HSE06@PBE run on CsGaTe₂ (space group C2/c), -3% biaxial (010) strain at constant perpendicular cell length finished: calculated E_g = 2.20 eV
HSE06@PBE run on LaBiGa₂O₆ (space group P4/mmm) finished: calculated E_g = 3.90 eV
LDA run on hexagonal CdS, -2.4% biaxial (0001) strain at constant perpendicular cell length finished: calculated E_g = 0.88 eV; vs measured: unstrained CdS (P63mc): band gap = 2.4 eV (bulk)
HSE06 run on CaMgZn₄As₄ (space group P2/m), -3.6% biaxial (001) strain at constant perpendicular cell length finished: calculated E_g = 0.46 eV
HSE06@PBE run on In₂Ga₂SSe₃, free-standing 2D crystal, biaxial strain ε_∥ = +1.5% finished: calculated E_g = 2.29 eV
GW (G0W0@PBE) run on ordered Hg₀.₂₅Zn₀.₇₅S (space group P3m1) finished: calculated E_g = 1.45 eV
HSE03 run on MgZnZr4O10 (space group Amm2) finished: calculated E_g = 5.66 eV
optB86b-vdW run on PtSSe (space group P3m1) finished: calculated E_g = 0.26 eV
HSE06 run on NaNbO₃ (space group Amm2) finished: calculated E_g = 3.39 eV; vs measured: NaNbO3 (Pbcm): band gap = 3.4 eV (approximate typical value)
GW (G0W0@PBEsol) run on 2H-WTe₂ (space group P6₃/mmc) finished: calculated E_g = 0.97 eV; vs measured: WTe2 (1T' monolayer, Pmn21): band gap = 0.06 eV (monolayer, film, doped, ARPES)
PBE+D3(BJ) run on MgCl₂, free-standing 2D crystal finished: calculated E_g = 6.09 eV
PBEsol run on TiTaW (space group Imma), -1.2% [001] uniaxial strain finished: calculated E_g = 0.00 eV